When a (101)-oriented surface of YCoSb$_2$ (#129) (7.8 Å thick film) is calculated with HSEsol, the electronic DOS in a window of about ±0.2 eV centered on the Fermi energy is 0.226 states/eV per atom, the spin polarization near the Fermi level is -16.70 % and the maximum local spin moment is 1.758 Bohr magnetons.
We ran HSE06 on a V$_{As}^{0}$ center (3-fold site) in AlB$_3$P$_2$As$_2$ (#156) (32-atom supercell, referenced to the pure elements) (remark: doubtful: it includes the strain energy of another functional's geometry) and found that its energy of formation is 2.79 eV.
When UPdSb2 (P4/nmm) is calculated with N12, the electronic DOS in a window of about ±0.4 eV centered on the Fermi energy is 1.678 states/eV per atom and the maximum local spin moment is 2.069 Bohr magnetons.
We ran HSE06 on a V$_{Zr}^{0}$ center in Y$_5$Zr$_3$N$_8$ (#166) (32-atom supercell, referenced to the pure elements) (remark: doubtful: it includes the strain energy of another functional's geometry) and found that its energy of formation is 5.38 eV.
When a V$_{Bi}^{0}$ center (next to 4 Bi, 4 Ca and 4 Sn) in CaSn$_2$Bi$_2$ (#63) (30-atom supercell, referenced to the pure elements) is calculated with HSE06 (remark: doubtful: it includes the strain energy of another functional's geometry), the energy of formation is 0.91 eV.
When a (100)-oriented surface of PdAu$_4$Ag$_4$ (#139) (8.6 Å thick film) is calculated with GGA-PBEsol, the surface energy is 1.35 J m-2.
When a neutral Ge vacancy (site 5 of 8) in SnGe8Si3 (Pm) (24-atom cell) is calculated with HSE06 (remark: doubtful: a label or description may not fit the structure that was computed), the computed HOMO-LUMO energy gap ΔE$_{HL}$ is 0.000 eV.
We ran LDA on a (001)-oriented surface of NaHg (#63) (10.3 Å thick film) and found that its electronic DOS in a window of about ±0.2 eV centered on the Fermi energy is 0.354 states/eV per atom.
We ran r²SCAN on a V$_{Te}^{0}$ center (next to 3 Cd and 1 Mg) in Mg$_3$Cd$_3$S$_4$Te$_2$ (#8) (36-atom simulation cell) and found that its mean outward relaxation of the nearest neighbours around the defect is -0.303 Å and its largest displacement magnitude among host-lattice atoms is 0.950 Å.
We ran HSE06 on MgTaRh$_2$ (#123) and found that its electronic DOS in a window of about ±0.4 eV centered on the Fermi energy is 0.503 states/eV per atom.
We ran r²SCAN+rVV10 on Ba2LaRuO6 (No. 148) (remark: not the ground state) and found that its maximum local spin moment is 1.819 Bohr magnetons. In the lab, Ba2LaRuO6 (P-1) shows an ordered moment of 1.96 μB (powder, for Ru, neutron diffraction).
When a Ti$_{V}$ center in Ba$_2$V$_2$O$_5$ (#123) (substituted fraction x = 1/8) is calculated with AM05 (remark: doubtful: the cells may be in different spin or electronic states, so their differences needn't come from the stated change), the total magnetic moment per cell is 11.95 Bohr magnetons.